- Ga$_{12}$MnW$_{2}$ (Cm): PBE volume 16.2 Å³/atom
- NiSn$_{3}$Te$_{4}$ (R3m): LDA volume 27.1 Å³/atom
- ordered Ni$_{2}$Si$_{0.5}$Ge$_{0.5}$O$_{4}$ (F$\bar{4}$3m), (001)-plane biaxial strain: -3%: CHGNet 0.3.0 (machine-learned potential) volume 9.7 Å³/atom
- ordered Cd$_{0.5}$Zn$_{0.5}$S (P$\bar{6}$m2): LDA volume 23.3 Å³/atom
- Bi$_{2}$Lu$_{2}$AsCl (P3m1), pressurized to 3 GPa: PBE+D3(BJ) volume 25.7 Å³/atom
- GaSr$_{2}$AsN$_{4}$ (P4mm): PBEsol volume 14.1 Å³/atom
- CSnO$_{4}$ (C2): PBEsol volume 10.8 Å³/atom
- ordered Sn$_{1.5}$Ge$_{0.5}$C (P3m1), pressurized to 4 GPa: rVV10 volume 19.6 Å³/atom
- Ni, (111)-plane biaxial strain: +0.8%: EAM (force field) volume 11.0 Å³/atom; vs experiment: unstrained Ni (Fm-3m): volume = 10.94 Å³/atom (293 K, diffraction)
- Pb3S2Se (Immm), -1.5% uniaxial strain along [100]: PET-MAD-S 1.6 (machine-learned potential) volume 27.6 Å³/atom
- VTa$_{5}$C$_{3}$N$_{3}$ (Imm2): PBEsol volume 11.4 Å³/atom
- MgZnPI (P3m1), at 2 GPa: PBE volume 27.5 Å³/atom
- CoNiCu (Imm2), +1.5% biaxial strain in the (100) plane: PBEsol volume 10.9 Å³/atom
- RuAs (Pnma), uniaxial [001] strain of -1%: PET-OMat-S (machine-learned potential) volume 15.5 Å³/atom
- Ti$_{2}$HfPb$_{3}$O$_{9}$ (P$\bar{3}$m1), (10$\bar{1}$0)-plane biaxial strain: -3%: PBE volume 12.8 Å³/atom
- In4SeS3 (Pm): PET-OMat-S (machine-learned potential) (remark: doubtful: it relaxed to a cell whose proportions differ from the given one's by over 8%) volume 27.2 Å³/atom
- CSi$_{3}$ (P3m1), (0001)-plane biaxial strain: +0.5%: PBEsol volume 14.7 Å³/atom
- ordered Sn$_{0.5}$Ge$_{0.5}$ (F$\bar{4}$3m): PET-OMAD-S (machine-learned potential) volume 28.5 Å³/atom
- PbSi5N8 (R-3m): SevenNet-l3i5+D3(BJ) (machine-learned potential) volume 9.4 Å³/atom
- Ni$_{2}$CoCrB$_{4}$ (Pm), (001)-plane biaxial strain: -0.75%: MACE-MPA-0 (machine-learned potential) volume 8.0 Å³/atom
- Cu$_{3}$Te$_{2}$ (P4mm): PBEsol volume 18.8 Å³/atom
- ZnSe: LDA volume 21.7 Å³/atom; vs experiment: volume = 22.55 Å³/atom (diffraction)
- Ni$_{3}$La$_{2}$Ge$_{5}$ (Ibam): PBE volume 17.9 Å³/atom
- Mo$_{2}$Hf$_{2}$CN$_{3}$ (P$\bar{6}$m2), uniaxial [11$\bar{2}$0] strain of -3%: PBEsol volume 10.7 Å³/atom
- SiBr$_{3}$ (C2/m): LDA volume 30.6 Å³/atom; vs experiment: volume = 33.76 Å³/atom (173 K, diffraction)
- rock-salt SrS: PET-OMat-S (machine-learned potential) volume 27.9 Å³/atom; vs experiment: volume = 27.26 Å³/atom (diffraction)
- ordered Cs$_{0.5}$K$_{0.25}$Li$_{0.25}$Cl (P4mm): PET-OMat-S (machine-learned potential) volume 36.5 Å³/atom
- 2H delafossite AlCuO$_{2}$, pressurized to 15 GPa: PBEsol volume 9.2 Å³/atom; vs experiment: AlCuO2 (P63/mmc) at ambient pressure: volume = 9.99 Å³/atom (diffraction)
- ScGe2NbO6 (Amm2), -3% biaxial strain in the (001) plane: PET-MAD-S 1.6 (machine-learned potential) volume 13.3 Å³/atom
- ZrHfAl$_{4}$C$_{5}$ (R3m), (0001)-plane biaxial strain: -0.8%: PBE volume 11.9 Å³/atom
- CrTiCN (R3m), -1% biaxial strain in the (0001) plane: PBEsol (remark: not the ground state) volume 8.8 Å³/atom
- HfTiGeSi3 (C2), -0.8% biaxial strain in the (010) plane: PET-OMat-S (machine-learned potential) volume 15.6 Å³/atom